Computed values

Within PBEsol, Ge1 O4 Si1 [C2, #5] is found to have a computed band-gap energy of 4.3 eV. Within HSE06@PBE, Ga1 In3 P4 [P3m1, #156] (+2% uniaxial strain along [1-100], other dimensions held) is found to have a computed band-gap energy of 1.0 eV. Experiment gives In0.75Ga0.25P (P63mc) a band gap of 1.6 eV (nanostructure, 10 K, photoluminescence assigned to band-to-band emission). Ag2 In1 Sn1 [P3m1, #156] was studied in r2SCAN, where its computed band-gap energy equals 0.0 eV. calcium carbonate [Pnma, #62] (+1.6% biaxial strain in the (001) plane) was studied in PBEsol, where its computed band-gap energy equals 4.8 eV. A two-dimensional crystal of Nb1 S2 Se2 W1 (-0.8% biaxial strain in its plane) was studied in PBE, where its computed band-gap energy equals 0.0 eV. B2 Hf1 Ti1 [Pmc2$_1$, #26] (+2% uniaxial strain along [100]) was studied in PBEsol, where its computed band-gap energy equals 0.0 eV. Within r2SCAN+rVV10, Bi1 Ga3 Ge1 Te7 [P3m1, #156] (+1.5% biaxial strain in the (0001) plane, other dimensions held) is found to have a computed band-gap energy of 0.0 eV. Within GW (G0W0 from PBE), Al4 S1 Se3 [P3m1, #156] (-3% biaxial strain in the (0001) plane) is found to have a computed band-gap energy of 2.3 eV. As1 Bi1 Se2 [P3m1, #156] was studied in PBE+D3, where its computed band-gap energy equals 0.0 eV. barium titanium oxide [Pm-3m, #221] (on the lattice of PbTiO3) was studied in GLLB-SC, where its computed band-gap energy equals 3.9 eV. When unstrained BaTiO3 (Pm-3m) is measured, the band gap is 3.41 eV (thermal gap from high-temperature equilibrium conductivity (above 600 C), conductivity minimum vs PO2). Ge1 O8 Zr3 [C2/m, #12] (on the lattice of Sn3GeO8) was studied in PBE0@PBE, where its computed band-gap energy equals 5.0 eV. Hf1 Pb2 Zr1 [Pmma, #51] was studied in PBE, where its computed band-gap energy equals 0.0 eV. W3Mo2Si10 [Fmmm] (+4.5% uniaxial strain along [100], other dimensions held) was studied in PBEsol, where its computed band-gap energy equals 0.0 eV. A sheet of Sb2Se3 was studied in LDA, where its computed band-gap energy equals 0.7 eV. Within PBEsol, defect chalcopyrite HgGa2Se4 [I-4] is found to have a computed band-gap energy of 0.9 eV. When HgGa2Se4 (I-4) is measured, the band gap is 1.95 eV. Within PBE0@PBE, zircon-type ZrSiO$_4$ (+0.75% uniaxial strain along [001]) is found to have a computed band-gap energy of 7.6 eV. In the lab, unstrained ZrSiO4 (body-centred tetragonal, I41/amd) shows a band gap of 6.5 eV (approximate). HfPtS2Se2 [Pm] was studied in PBE+D3(BJ), where its computed band-gap energy equals 0.4 eV. CsCl-type LiPd [Pm-3m] was studied in PBE, where its computed band-gap energy equals 0.0 eV. Ba1 F1 Li1 Te1 [P4/nmm, #129] was studied in HSE03, where its computed band-gap energy equals 3.2 eV. Within PBEsol, Hf1 N5 Ti2 V2 [R-3m, #166] (-0.8% uniaxial strain along [0001]) is found to have a computed band-gap energy of 0.0 eV. Within AM05, Ga2 Hf1 Mn1 [Cmmm, #65] (on the lattice of TiMnGa2) is found to have a computed band-gap energy of 0.0 eV. Within HSE06, Br1 F1 Sr1 [P6$_3$/mmc, #194] is found to have a computed band-gap energy of 6.3 eV. Within PBEsol, Cd5HgTe6 [P-3m1] is found to have a computed band-gap energy of 0.0 eV. Al2 Cu1 Ti1 [P4/mmm, #123] was studied in LDA, where its computed band-gap energy equals 0.0 eV.